First-principles data

CoPdNi4 (space group P3m1, #156), (11-20) face, slab thickness = 6.3 Å
functional: r²SCAN
work function: 4.49 eV

MoReS4 (space group Pc, #7), nanosheet, 1 monolayer
functional: rev-vdW-DF2
work function: 4.65 eV

Pb4S2SeTe (space group P4mm, #99), Sb-on-Te substitution, 1 in every 4 substituted
functional: HSE06
calculated widest gap near the Fermi level: 0.379 eV
calculated gap between filled and empty levels: 0.000 eV

ZrNiSi2 (space group Cmcm), (001) surface, 3.8 Å film
functional: HISS
work function: 4.82 eV

Y3Zn2Si4 (space group C2/m, #12), (110) face, slab thickness = 11.3 Å
functional: r²SCAN
work function: 3.56 eV

Cd7SSe2Te4 (space group Cm, #8), Mn-on-Cd substitution (site 4 of 7), 1 in every 14 substituted
functional: PBEsol
net spin moment of the cell: 5 μB
largest spin moment on one atom: 4.206 μB

Cd3ZnSe2Te2 (space group Amm2, #38), Bi-on-Te substitution, 1 in every 8 substituted
functional: HSE06
remark: doubtful
calculated widest gap near the Fermi level: 0.648 eV

IrCo (space group R-3m), (10-11) surface, 9.1 Å film
functional: HSE06
remark: doubtful: the cells may be in different spin or electronic states, so their differences needn't come from the stated change
density of states within about 0.2 eV of the Fermi level: 0.386 states/eV per atom
spin polarisation near the Fermi level: 6.61 %
largest spin moment on one atom: 2.234 μB

CaCo4P2 (space group P4_2/mnm, #136), neutral P vacancy, 28 atoms per supercell, pure elements as reference
functional: HSE06
remark: doubtful: it includes the strain energy of another functional's geometry
formation energy: -5.69 eV

Ga4AlN2As3 (space group R3m), (11-20) surface, 7.3 Å film
functional: HSE06
ionization potential: 5.45 eV

anatase TiO2 (space group I41/amd), (101) surface, 10.5 Å film
functional: HSE06
calculated smallest direct gap: 4.648 eV
expt.: bulk TiO2 (anatase, I41/amd): smallest direct gap 3.98 eV (experiment quoted from earlier work)

HgZn2SSe2 (space group Cm), neutral S vacancy, 36-atom cell, from the pure elements
functional: PET-OMat-S (machine-learned potential)
formation energy: 1.80 eV

Na2Li2Ta3NbTe8 (space group Cm, #8)
functional: r²SCAN
mean distance from Nb to its 6 nearest neighbours: 2.817 Å
mean distance from Ta to its 6 nearest neighbours: 2.810 Å

Zr6PtPd (space group I4/mmm, #139), (100) face, slab thickness = 4.7 Å
functional: r²SCAN
mean distance to the nearest neighbour: 2.746 Å
distance between the film's outermost nuclei: 2.462 Å
shortest distance between two atoms: 2.658 Å

Zr2PtSi2 (space group Immm, #71), (100) face, slab thickness = 3.8 Å
functional: r2SCAN+SOC
work function: 4.00 eV

PtAu (space group P4/nmm), neutral Pt-on-Au antisite, 36-atom cell
functional: r²SCAN
density of states within about 0.4 eV of the Fermi level: 0.851 states/eV per atom

Mn4FeAl5 (space group P4/mmm)
functional: MACE-MPA-0 (machine-learned potential)
volume: 13.0 Å³ per atom

TaIr (space group P4/mmm), (110) surface, 10.1 Å film
functional: HSE06
work function: 4.68 eV

HfGeO4 (space group P2_12_12, #18), neutral Ge-on-Hf antisite defect, simulation box of 24 atoms
functional: SCAN
calculated widest gap near the Fermi level: 2.886 eV
calculated gap between filled and empty levels: 2.886 eV

ThS2 (space group Fm-3m, #225), neutral Th vacancy, simulation box of 48 atoms
functional: LDA
remark: doubtful: the moment doesn't fit the electron count, so bands are partly filled on this k-mesh
net spin moment of the cell: 2.187 μB
largest spin moment on one atom: 0.120 μB

CaPd2Ga3 (space group P6/mmm, #191), neutral Pd vacancy, simulation box of 36 atoms
functional: r²SCAN
mean outward shift of the defect site's first shell of neighbours: -0.047 Å
largest shift of a host atom: 0.104 Å

SrAl2S4 (space group Cccm, #66), Ge-on-Al substitution, 1 in every 12 substituted
functional: CAM-B3LYP
remark: doubtful
calculated widest gap near the Fermi level: 3.599 eV

YNiZn3 (space group P2_1/m, #11), (001) face, slab thickness = 13.0 Å
functional: r2SCAN+rVV10
surface energy: 1.46 J/m²

GeSi5 (space group P6_3mc, #186), neutral Ge-on-Si antisite defect (site 2 of 5), simulation box of 48 atoms
functional: HSE12s
calculated widest gap near the Fermi level: 0.859 eV
calculated gap between filled and empty levels: 0.859 eV